{"compound": "NbRuCo2", "space_group": "Amm2", "method": "PET-OMat-S (machine-learned potential)", "frequency of the lowest Γ-point optical mode (negative values denote imaginary frequencies) [cm⁻¹]": 91.96}
{"compound": "C4H10N4O2", "space_group": "#2", "method": "r2SCAN+rVV10", "average volume per atom [Å^3/atom]": 8.0, "measured": "volume = 8.77 Å³/atom (295 K, diffraction)"}